hexagonal AlCu (P6_3/mmc) by r2SCAN meta-GGA -> intrinsic resistivity at 300 K 7.8 μΩ-cm; vs experimental value: AlCu (C2/m): resistivity 8.7 μΩ cm (295 K)
zinc-blende cadmium selenide (F-43m), uniaxial strain ∥ [001]: -0.8% by rSCAN -> calculated electronic band gap 0.97 eV; vs experimental value: unstrained CdSe (zincblende, F-43m): band gap 1.7 eV (300 K)
AlGaN2 (P-4m2) by DFT (PBEsol) -> volume 10.9 Å³ per atom
cubic ordered Mg0.25Zn0.75O (Pm-3m) by DFT (PBE) (remark: doubtful: it includes the strain energy of another functional's geometry) -> alloy formation enthalpy from the Fm-3m parent compounds MgO and ZnO -9.883 meV atom⁻¹
cubic ordered ZnTe0.75Se0.25 (P-43m) by DFT-LDA -> directional harmonic mean hole mass ⟨1/mh*⟩⁻¹ 0.177 m_e, G_VRH 26.92 GPa, aggregate Young's modulus Y (VRH) 70.21 GPa, maximum zone-centre phonon frequency ω_max of the modelled cell 200.7 cm^-1, alloy formation enthalpy from the F-43m parent compounds ZnSe and ZnTe 17.48 meV atom⁻¹, Poisson's ratio (Hill) 0.304
antifluorite Li2Se (Fm-3m), +2% biaxial strain in the (111) plane by PBE+D3(BJ) -> calculated electronic band gap 2.86 eV
cubic Ga2LiRu (Fm-3m) by DFT (PBEsol) -> density of states within about 0.2 eV of the Fermi energy 0.415 states/eV per atom, average vF 7.131 10⁵ m/s, G_VRH 47.96 GPa, aggregate Young's modulus Y (VRH) 128.3 GPa, elastic constant C11 153.3 GPa, elastic constant C12 121.2 GPa
Zn2STe (R3m), +2.25% biaxial strain in the (0001) plane, other dimensions held by LAK -> calculated minimum direct band gap 1.000 eV
211 MAX phase AlCTi2, P = 5 GPa by DFT (PBEsol) -> volumetric strain -3.150 %
WTaCuAl5 (P4/mmm) by MACE-MPA-0 (machine-learned potential) -> elastic constant C44 108.0 GPa, Poisson's ratio (Hill) 0.309, longitudinal sound speed in the polycrystalline material 5.795 km/s, transverse elastic wave velocity in the polycrystal 3.047 km/s, Debye temperature derived from elastic moduli 413.6 K
α-quartz silica, ε_biax = -2.4% in the (0001) plane by HSE06@PBE -> calculated minimum direct band gap 8.065 eV; vs experimental value: unstrained SiO2 (P42/mnm): optical gap 8.75 eV (single crystal, 290 K, optical absorption threshold)
tetragonal Mo3Nb (P4/mmm) by DFT (PBEsol) -> lattice parameter a 4.468 angstrom, lattice constant c 3.164 angstrom, density 10.01 g/cc, average nearest-neighbor distance 2.738 angstrom
aluminum nitride, ε_biax = +1% in the (0001) plane by r2SCAN meta-GGA -> calculated minimum direct band gap 4.677 eV; vs experimental value: unstrained AlN (wurtzite, P63mc): band gap 6.2 eV (300 K, direct)
MoTaCN (P3m1) by revPBE -> formation enthalpy -0.40 eV/atom
rhombohedral ordered Al0.5In0.5N (R-3m) by DFT (PBEsol) -> formation enthalpy -0.49 eV/atom
tetragonal CHfN2Nb2 (I4/mmm) by DFT-LDA -> density of states within about 0.2 eV of the Fermi energy 0.388 states/eV per atom
D022 NbPd3 (I4/mmm) by PET-OMAD-S (machine-learned potential) -> G_VRH 88.21 GPa, aggregate Young's modulus Y (VRH) 231.9 GPa, elastic constant C11 285.8 GPa, elastic constant C12 175.1 GPa, elastic constant C13 163.6 GPa, elastic constant C33 301.2 GPa
rhombohedral boron subphosphide (R-3m) by DFT (PBEsol) -> calculated electronic band gap 2.39 eV; vs experimental value: band gap 3.3 eV (boron carbide type, 300 K, indirect, E perpendicular to c, optical absorption)
shandite Rh3S2Sn2 by DFT (PBE) -> formation enthalpy -0.50 eV/atom
hexagonal diplatinum silicide by SCAN -> density of states within about 0.2 eV of the Fermi energy 0.199 states/eV per atom
zinc-blende boron phosphide (F-43m) by DFT (PBE) (remark: without LO-TO splitting) -> highest-frequency Γ mode without LO–TO splitting 800 cm^-1; vs experimental value: highest zone-centre phonon 794 cm⁻¹ (zinc blende, 300 K, Raman scattering)
Mg4H5F3 (Imm2) by DFT (PBE) -> volume 10.7 Å³ per atom
tetragonal Ge2Si (I4_1/amd) by DFT (PBEsol) -> formation enthalpy 0.01 eV/atom
tetragonal lead titanate (P4mm), P = 12 GPa by DFT-LDA -> directional harmonic mean hole mass ⟨1/mh*⟩⁻¹ 0.398 m_e
L12 HfIr3 by PET-MAD-S 1.6 (machine-learned potential) -> volume 15.4 Å³ per atom; vs experimental value: volume 15.13 Å³/atom (diffraction)
trigonal InN3ScY (P3m1) by SevenNet-0 (machine-learned potential) -> elastic constant C44 64.75 GPa, Poisson's ratio (Hill) 0.300, longitudinal sound speed in the polycrystalline material 6.290 km/s, transverse elastic wave velocity in the polycrystal 3.360 km/s, Debye temperature derived from elastic moduli 474.7 K
AuCu3-type YIn3 (Pm-3m), at 4 GPa by DFT (PBE) -> volume 23.6 Å³ per atom; vs experimental value: YIn3 (Pm-3m) at ambient pressure: volume 24.33 Å³/atom (diffraction)
cubic titanium dibromide (Fm-3m) by MS2 -> volume 24.9 Å³ per atom
AlB2-type magnesium diboride, P = 20 GPa by DFT-LDA (remark: doubtful; without LO-TO splitting) -> highest-frequency Γ mode without LO–TO splitting 759 cm^-1
tetragonal yttrium dicarbide (I4/mmm) by DFT (PBE) (remark: without LO-TO splitting) -> highest-frequency Γ mode without LO–TO splitting 1638 cm^-1
Y4Sb3P (Pm-3m) by DFT (PBEsol) -> formation enthalpy -1.24 eV/atom
trigonal As2B3Bi (P3m1) by GW (G₀W₀@PBE) -> calculated minimum direct band gap 1.364 eV